First-principles data

compound & symmetry & system & method & remark & result & experiment \\
\hline
Y2InZrN2 & P63/mmc, no. 194 & spin-orbit: if heavy & r²SCAN & - & r2SCAN logarithmically averaged phonon energy ħω_log, with the spin-orbit coupling correction if any 18.2 meV; λ_ep⟨(ħω)²⟩ in r²SCAN, including any correction for spin–orbit coupling 259 meV² & - \\
Mo2Al2GeSi & P4mm & - & r²SCAN & - & heat of formation -0.2 eV atom⁻¹ & - \\
ZnBe2Se2S & Imm2, no. 44 & temperature: 300 & Boltzmann equation in r²SCAN & - & average κ_L at 300 K (BTE, r2SCAN) 25.76 W/mK; r2SCAN phonon thermal conductivity κ_ph in the direction of poorest heat conduction at 300 K 22.9 W/mK; ratio of maximum to minimum directional lattice thermal conductivity at 300 K from the Boltzmann transport equation with the r2SCAN functional 1.35; mean relative phonon linewidth at 300 K (BTE, r2SCAN) 0.55 %; wave-like tunneling fraction of the lattice thermal conductivity at 300 K from the Boltzmann transport equation with r2SCAN 0.36 % & - \\
MnCoGa2 & Pnma, no. 62 & - & r²SCAN & - & magnetic moment 0.0 μB per atom & MnCoGa2 (Fm-3m): saturation moment per atom = 0.335 μB (5 K, magnetometry) \\
Zr9S2 & P21/c & - & r²SCAN & - & width of the photon-energy interval showing hyperbolic behaviour 0.00 eV; CIELAB chroma C*_ab 2; CIELAB L* 80; a* 1; colour coordinate b* 2; smallest principal plasma frequency ħω_p 1.59 eV & - \\
ordered YGa0.5Al2.5 & Amm2, no. 38 & - & GGA-PBEsol & - & electrical resistivity of a square nanowire 8 nm wide at 300 K 18.9 μΩ·cm & - \\
AlB2-type HfB2 & - & spin-orbit: if heavy & the Boltzmann equation for a metal (r²SCAN, scaled by Ziman's formula, with PBEsol's spin-orbit correction) & - & electrical resistivity due to phonon scattering at 77 K in the Ziman approximation, using r2SCAN with any correction for spin-orbit interaction 0.45 μΩ·cm & - \\
In2MoN4 & Fd-3m & - & r²SCAN+rVV10 & - & heat of formation -0.1 eV atom⁻¹ & - \\
β-BeO & - & - & HSE06 & - & calculated band gap 9.1 eV & BeO (wurtzite, P63mc): band gap = 10.6 eV \\
Na2Pt3P & R-3m, no. 166 & - & r²SCAN & - & heat of formation -0.6 eV atom⁻¹ & - \\
Cu2NiTiO4 & P2/c, no. 13 & - & r²SCAN+U & - & calculated band gap 1.3 eV & - \\
half-Heusler VCoGe & - & - & HSE06 & - & calculated band gap 1.6 eV & - \\
ZnAlON & Pmm2, no. 25 & - & r²SCAN & - & mean atomic volume 11 Å3/atom & - \\
Ca9Sn3Si4O16I8 & P1, no. 1 & - & HSE06 & - & calculated direct gap E_g^dir 4.15 eV; calculated E_g^SOC 3.95 eV & - \\
ScNi2B2C (213) & I4/mmm, no. 139 & treated as non-magnetic & r²SCAN & - & surface energy 2.1 J m-2 & - \\
KDyF4 & P4/mmm & - & r²SCAN & 4f moments left out & magnetic moment 0.0 μB per atom & - \\